First-principles data

r2SCAN predicts that ordered W0.5Mo0.5 [P21/m] has a volume of 15.8 Å³ per atom.
PBEsol+U predicts that Fr2MoCuI6 [Fm-3m] (remark: not the ground state) has a volume of 36.0 Å³ per atom.
MACE-MPA-0+D3(BJ) (machine-learned potential) gives ordered Cd0.5Hg0.5S [I-42d] a volume of 25.7 Å³ per atom.
HSE06 gives Zn2GeTe4 [I-42m] a volume of 31.3 Å³ per atom.
AM05 predicts that ordered TaCuSiAs0.5P0.5 [P4mm] has a volume of 14.2 Å³ per atom.
MS2 predicts that cubic antiperovskite Mn3InN has a volume of 12.8 Å³ per atom.
r2SCAN predicts that rutile VO2 [P42/mnm] (-0.75% biaxial strain in the (110) plane) has a volume of 9.6 Å³ per atom. As measured, unstrained VO2 (P42/mnm) has a volume of 9.77 Å³/atom (diffraction).
PBEsol predicts that RbTlS [P3m1] has a volume of 33.1 Å³ per atom.
r2SCAN gives NaAgAl2S2Te2 [C2] a volume of 26.3 Å³ per atom.
HSE06 predicts that Fe2Co3Ge [P-3m1] has a volume of 11.8 Å³ per atom.
PET-OMat-S (machine-learned potential) predicts that Pd2AlSn3 [Pn-3m] has a volume of 21.9 Å³ per atom.
PET-OMat-S (machine-learned potential) predicts that TiNi6In [P4/mmm] has a volume of 12.3 Å³ per atom.
LDA gives Cs2TlInCl4 [P2/m] a volume of 33.6 Å³ per atom.
TM gives ZnInAsSe [R3m] ((0001) in-plane biaxial strain of -1%) a volume of 25.1 Å³ per atom.
rVV10 predicts that InGeS3 [C2/m] has a volume of 23.5 Å³ per atom.
PET-OMat-S (machine-learned potential) predicts that Sc4Al3N7 [R-3m] has a volume of 10.2 Å³ per atom.